Formula & Space group & System & Theory & Volume [Å³/atom] & experimental value \\
\hline
In2Ga2P3Sb & Amm2 & -2.4% uniaxial strain along [100] & MACE-MPA-0 (machine-learned potential) & 25.6 & - \\
Ga4TeSeS2 & P3m1 & - & SevenNet-l3i5+D3(BJ) (machine-learned potential) & 24.7 & - \\
KCr3O8 & C2/m & +1% uniaxial strain parallel to [001] & DFT-PBEsol & 14.9 & unstrained KCr3O8 (C2/m): volume = 14.85 Å³/atom (diffraction) \\
Ti2Ru2CN & I-4m2 & - & PET-OMat-S (machine-learned potential) & 11.9 & - \\